Compound  Symmetry  Case  experiment  Functional  Remark  Top optical phonon [cm-1]
Ga7NP6  I-4m2  -  -  r²SCAN  without LO-TO splitting  470
Cl1 Cs1 H1 O1 Rb1  No. 1  +1.5% biaxial strain in the (001) plane, other dimensions held  -  MACE-MPA-0 (machine-learned potential)  without LO-TO splitting  3690
Nb1 O4 Sb1  No. 36  +0.8% biaxial strain in the (001) plane  -  HSE  without LO-TO splitting  905
Ge1 In1 Sb1  No. 8  on the lattice of InGeBi  -  HSE  without LO-TO splitting  110
NiAl3 (nickel trialuminide)  No. 12  +2% uniaxial strain along [100]  -  vdW-DF2  doubtful: it relaxed to a cell whose proportions differ from the given one's by over 8%; without LO-TO splitting  367
AgNCO  P21/m  -  highest zone-centre phonon 2152 cm⁻¹ (powder, FT-IR absorption)  HSE06+D3  without LO-TO splitting  2305
Fe3N  P6322  -  -  GGA-PBEsol  without LO-TO splitting  603
In1 Pt4 Sr1  No. 216  -  -  PET-OMat-S (machine-learned potential)  without LO-TO splitting  202